* Li₄CuAlSe₄ in #121: r2SCANh theoretical minimum direct band gap 3.08 eV, crystal density 3.75 g/cm³
* PbFCl-type YOCl: DFT-r2SCAN V/N 16.9 A^3/atom; vs measured: volume = 16.75 Å³/atom (diffraction)
* SrGa₂Te₄ in #97: DFT-r2SCAN formation energy from the elements -0.88 eV atom⁻¹
* Fe₂NiIrPt in #44: DFT-r2SCAN formation energy from the elements -0.17 eV atom⁻¹
* Na₂Mg₃Cl₈ in #166, no spin: r2SCAN+rVV10 formation energy from the elements -2.20 eV atom⁻¹
* Ti₂MnRh₅B₂ in #127: DFT-PBEsol crystal density 9.20 g/cm³, density of states at the Fermi energy 0.50 per eV per atom
* CsI₃ in #62: r2SCAN+rVV10 magnetic moment 0.00 μB per atom
* KPd₂As in #166: DFT-r2SCAN magnetic moment 0.00 μB per atom